Within PBEsol, LiSnSb (Cmc21) (on the lattice of LiZnSb) is found to have a N(E) within ~0.2 eV of EF of 0.296 states/eV per atom. Within MACE-MPA-0+D3(BJ) (machine-learned potential), InAl₅Sb₆ (P31m, no. 157) ((10-10)-plane biaxial strain: -1.2%) is found to have a strain energy of 2.462 meV atom⁻¹ and an average in-plane stress (tensile positive) of -1.109 GPa. An ultrathin sheet of SnSSe was studied in HSE06 (remark: doubtful), where its EA equals 5.32 eV. In the lab, ScN (Fm-3m) shows a volume of 10.94 Å³/atom (diffraction). B1 scandium nitride was studied in SCAN, where its mean atomic volume equals 11.3 Å^3/atom. Within PBEsol, HfTa₂C₂Si (P-3m1, no. 164) (under 2.5 GPa pressure) is found to have a N(E) within ~0.2 eV of EF of 0.572 states/eV per atom. Within PET-OMat-S (machine-learned potential), CoNi₂GeSi₂ (Pm, no. 6) ((001)-plane biaxial strain: +3%) is found to have a mean atomic volume of 12.2 Å^3/atom. Within PBEsol, Mg₄SSe₂Te (Pm, no. 6) is found to have an electron band mass of 0.20 m_0. In the lab, Au (Fm-3m) shows a shear modulus of 27 GPa (approximate value), a Young's modulus of 82.7 GPa (fcc), a Poisson's ratio of 0.42 (hard drawn) and a longitudinal speed of sound of 3240 m/s (293 K, hard drawn). Within PBEsol, fcc gold is found to have a N(E) within ~0.2 eV of EF of 0.283 states/eV per atom, an average band velocity magnitude at EF of 13.37 10⁵ m/s, an isotropic shear modulus μ (Hill approximation) of 23.99 GPa, a Hill Young's modulus EH of 68.84 GPa, a νH of 0.435 and an aggregate compressional wave velocity VP of 3.284 km s⁻¹.